Computed values

* hexagonal Au1 C2 Sb1 Ti4 (P6̄m2): PBEsol volume 14.0 Å³/atom
* monoclinic C1 Ga3 N3 Si1 (Pm): PBEsol volume 11.0 Å³/atom
* Mn3Si (R-3m): PET-OMat-S (machine-learned potential) volume 11.7 Å³/atom; vs expt.: Mn3Si (Fm-3m): volume 11.71 Å³/atom (diffraction)
* BaLaAgO4 (I4mm): r2SCAN volume 15.5 Å³/atom
* Pt4BiSb3Se4 (Cm): BEEF-vdW volume 23.9 Å³/atom
* ZnVO3 (Cmcm): r2SCAN volume 14.0 Å³/atom
* orthorhombic Mg8 Pd2 Sn3 (Cmmm): r2SCAN volume 22.2 Å³/atom
* orthorhombic Au1 Ba1 Mg2 Si1 (Fmm2): r2SCAN volume 24.4 Å³/atom
* NpAs (Fm-3m): optPBE-vdW volume 25.2 Å³/atom; vs expt.: volume 24.67 Å³/atom (diffraction)
* orthorhombic ordered CaPb₂Te₁.₅Se₁.₅ (Pmmm): r2SCAN volume 31.6 Å³/atom
* orthorhombic Al2 Mo1 (Cmcm): r2SCAN volume 15.0 Å³/atom
* Hf3TiS5Se3 (Cm): PET-MAD-S 1.6+D3(BJ) (machine-learned potential) volume 22.4 Å³/atom
* orthorhombic F6 Nb1 Zn1 (Immm): r2SCAN volume 15.9 Å³/atom
* orthorhombic Se1 Te1 V3 (Cmcm): r²SCAN+D3(BJ) volume 17.9 Å³/atom
* orthorhombic Ca1 In4 Ir1 (Pmma): LDA volume 22.0 Å³/atom
* trigonal Fe3 La2 (P3̄m1): PBEsol volume 22.3 Å³/atom